{"formula": "ZrTiNbN3", "sg": "Imm2", "xc": "MACE-MPA-0 (machine-learned potential)", "remark": "without LO-TO splitting", "highest phonon wavenumber at q = 0 (without LO–TO splitting) [cm^-1]": 484}
{"formula": "InGaAlN3", "sg": "Cm", "xc": "r2SCAN+rVV10", "hole effective mass mh* harmonically averaged over directions [mₑ]": 0.492}
{"formula": "ε-SnCu₃", "sg": "Pmmn, #59", "case": "(100) surface plane, 4.3 Å film", "xc": "DFT-r2SCAN", "WF [eV]": 4.59}
{"formula": "α-cristobalite silicon(IV) oxide", "case": "(100) surface plane, 7.4 Å film", "xc": "DFT (LDA)", "avg. NN distance rNN [Å]": 1.617, "separation of the film's two opposite outermost atomic planes [Å]": 4.542, "shortest interatomic distance [Å]": 1.611}
{"formula": "monoclinic OsSbSe", "sg": "P2₁/c, #14", "case": "(001) surface plane, 8.9 Å film", "xc": "DFT-PBE", "WF [eV]": 4.59}
{"formula": "BiSbSTe2", "sg": "R3m", "case": "sheet, 2 layers", "xc": "PBE+D3(BJ)", "remark": "doubtful", "conduction band minimum below the vacuum level [eV]": 4.31}
{"formula": "In2TeSe", "sg": "P63mc", "case": "sheet, 1 layer", "xc": "DFT-HSE06", "calculated smallest direct gap [eV]": 1.922}
{"formula": "brookite TiO2", "sg": "Pbca", "xc": "DFT-PBE", "mean atomic volume [Å³ per atom]": 11.0, "observed": "volume = 10.72 Å³/atom (diffraction)"}
{"formula": "hafnium(IV) oxide (HfO₂)", "case": "(100)-oriented film, about 9 Å thick", "xc": "HSE06@PBE", "calculated smallest direct gap [eV]": 4.953}
{"formula": "wurtzite-derived MoZn₃N₄", "xc": "PBEsol+U", "calculated bandgap energy [eV]": 2.32}
{"formula": "tetragonal CoTiZrSi₂", "sg": "I4̄m2, #119", "case": "Hf_Zr defect, 1 in 5", "xc": "DFT-PBE", "density of states N(E) averaged over approximately EF ± 0.4 eV [states/eV per atom]": 0.775, "electron spin polarization in an energy window around EF [%]": 26.89, "total spin moment ms of the cell [μ_B]": 6.173, "largest on-site spin moment [μ_B]": 0.772}
{"formula": "Ga3Al3P2As4", "sg": "P3m1", "xc": "DFT-PBEsol", "E_f [eV per atom]": -0.40}
{"formula": "monoclinic AlGaInAs₃", "sg": "Cm, #8", "case": "(010) surface plane, 6.2 Å film", "xc": "PBE+D3", "conduction band minimum below the vacuum level [eV]": 4.55}
{"formula": "tetragonal tungsten hemiboride (W₂B)", "sg": "I4/mcm, #140", "case": "(101) surface plane, 9.1 Å film", "xc": "DFT-PBEsol", "remark": "doubtful: it includes the strain energy of another functional's geometry", "specific surface energy [J m⁻²]": 3.70}
{"formula": "Hf2CSn MAX phase", "sg": "P63/mmc", "case": "neutral N interstitial, 32-atom cell", "xc": "DFT-PBEsol", "density of states N(E) averaged over approximately EF ± 0.4 eV [states/eV per atom]": 0.325}
{"formula": "tetragonal GaZr₂", "sg": "I4/mcm, #140", "case": "(101) surface plane, 10.5 Å film", "xc": "DFT-PBEsol", "WF [eV]": 3.67}
{"formula": "trigonal tellurium", "case": "(0001) surface plane, 6.0 Å film", "xc": "DFT-PBE", "valence band maximum below the vacuum level [eV]": 5.64, "observed": "Te (P3121): ionisation energy = 4.9 eV (photoemission threshold)"}
{"formula": "In2Ga2PAs3", "sg": "R3m", "case": "(11-20) surface, 6.1 Å film", "xc": "DFT-r2SCAN", "calculated bandgap energy [eV]": 0.51}
{"formula": "hexagonal Al₂CuAgO₄", "sg": "P6̄m2, #187", "xc": "vdW-DF-cx", "calculated bandgap energy [eV]": 1.16}
{"formula": "trigonal Zn₂AsI", "sg": "P3m1, #156", "case": "(112̄0) surface plane, 8.3 Å film", "xc": "DFT-PBEsol", "valence band maximum below the vacuum level [eV]": 5.20}
{"formula": "1T-stannic selenide", "sg": "P3̄m1, #164", "case": "2D slab, 5 layers", "xc": "DFT (LDA)", "valence band maximum below the vacuum level [eV]": 6.02}
{"formula": "NbSSe", "sg": "Pm", "case": "Bi substituting for Nb (next to 2 S and 4 Se), 12.5% Bi", "xc": "PBE+D3(BJ)", "density of states N(E) averaged over approximately EF ± 0.4 eV [states/eV per atom]": 0.511}
{"formula": "rocksalt lead monosulfide", "case": "(110) surface plane, 8.5 Å film", "xc": "DFT-PBE", "valence band maximum below the vacuum level [eV]": 4.66, "observed": "PbS (Fm-3m): ionisation energy = 5 eV (photoemission threshold)"}
{"formula": "rhombohedral RuLa₂CaO₆", "sg": "R3̄, #148", "xc": "DFT-r2SCAN", "largest on-site spin moment [μ_B]": 1.552}